Computed values

MACE-MPA-0 (machine-learned potential) gives L12 PtAu₃ (-0.5% strain applied along the [111] axis) an elastic strain energy of 0.166 meV atom⁻¹ and a longitudinal stress in uniaxial tension (+) or compression (−) of -0.598 GPa.

SevenNet-l3i5 (machine-learned potential) gives HgMgSe₂ in P3m1, no. 156 (P = 1 GPa) a minimum optical phonon frequency ω_min at the Γ point (imaginary modes negative) of 36.61 cm⁻¹.

PET-MAD-S 1.6 (machine-learned potential) gives BaSrF₂Cl₂ in Imma, no. 74 (+1.5% strain along [001], no Poisson relaxation) an elastic strain energy of 0.924 meV atom⁻¹ and a longitudinal stress in uniaxial tension (+) or compression (−) of 0.859 GPa.

rev-vdW-DF2 gives Nb₂Sn₂S₅Se₃ in Cm, no. 8 a Nb-site bond length averaged over the 6 nearest neighbours of 2.534 Å.

DFT (PBEsol) predicts that CsCl-type ruthenium aluminide ((001) plane strained biaxially by -1.5%) has a cell volume per atom of 13 Å^3/atom. Experiment gives unstrained RuAl (Pm-3m) a volume of 13.39 Å³/atom (diffraction).

PBE0 predicts that Ga2Al2PSb3 in Pm (+2.25% biaxial strain in the (001) plane) has a computed energy band gap of 1.0 eV.

LAK gives TaWTi₆C₈ in P2/m, no. 10 a density of electronic states g(E) within roughly 0.4 eV on either side of the Fermi level of 0.230 states/eV per atom.

DFT-LDA predicts that Li₂Zn₂AlSb in R3m, no. 160 (+2% strain applied along the [0001] axis) has a computed energy band gap of 0.0 eV.

DFT (PBE) predicts that Rb₆InAlO₆ in Cm, no. 8 has a cell volume per atom of 22 Å^3/atom.

HSE06@PBE gives InAl₂GaS₆ in R3, no. 146 a computed energy band gap of 2.8 eV.

SevenNet-0 (machine-learned potential) gives Zr₂TaNbN₄ in Pmm2, no. 25 (remark: without LO-TO splitting) an ω_max(Γ) of 597 cm⁻¹.

DFT (PBE) predicts that Hf₂Zr₂Cr₃Fe₅ in P6₃/mmc, no. 194 has a lattice constant a of 4.943 Å and a c-axis lattice parameter of 16.44 Å.

MACE-MPA-0 (machine-learned potential) predicts that L12 NiPt3 in Pm-3m (-3.6% biaxial strain in the (110) plane) has a cell volume per atom of 14 Å^3/atom.

WC predicts that Ru₂Ir₃Si₁₀ in I4/mmm, no. 139 has a density of electronic states g(E) within roughly 0.4 eV on either side of the Fermi level of 0.458 states/eV per atom.

DFT (PBE) predicts that Ag5PS4Cl2 in Amm2 (-1.6% biaxial strain in the (010) plane) has an elastic strain energy of 2.277 meV atom⁻¹ and an average in-plane stress (tensile positive) of -0.978 GPa.

DFT (PBEsol) gives Cu₂InGaO₄ in C2/m, no. 12 (remark: doubtful) a hole effective mass mh* harmonically averaged over directions of 2.831 m_0.